Stillinger-Weber (force field) gives SSeTe₂Zn₄ (space group Cm) (remark: without LO-TO splitting) a maximum zone-center phonon frequency (no LO-TO splitting) of 408 cm⁻¹.

r2SCAN+rVV10 gives CrMn₃Mo₂ (space group R3̄m) a V/N of 12.2 Å3/atom.

When unstrained BN (hexagonal, P63/mmc) is measured, the highest zone-centre phonon is 1370 cm⁻¹ (Lorentz oscillator parameters from literature infrared data). r2SCAN+rVV10 predicts that h-BN (space group P6₃/mmc) (+2.4% biaxial strain in the (0001) plane) (remark: without LO-TO splitting) has a maximum zone-center phonon frequency (no LO-TO splitting) of 1233 cm⁻¹.

HSE03 predicts that F₆LiRbZn (space group P312) has a V/N of 16.0 Å3/atom.

DFT (PBEsol) gives AlNbO₆Sr₂ (space group I4/m) (-1.2% uniaxial strain along [110]) (remark: without LO-TO splitting) a maximum zone-center phonon frequency (no LO-TO splitting) of 840 cm⁻¹.

HSE06 hybrid DFT predicts that Ba2ScO3 (space group Immm) (+1.5% uniaxial strain along [001], other dimensions held) (remark: without LO-TO splitting) has a maximum zone-center phonon frequency (no LO-TO splitting) of 446 cm⁻¹.

DFT-LDA predicts that Mg₂Si₂Sr (space group I4/mmm) (on the lattice of BaMg2Si2) has a density of states within about 0.2 eV of the Fermi energy of 0.279 states/eV per atom.

DFT-LDA predicts that AlH₆Y (space group R3̄m) has a density of states within about 0.2 eV of the Fermi energy of 0.065 states/eV per atom.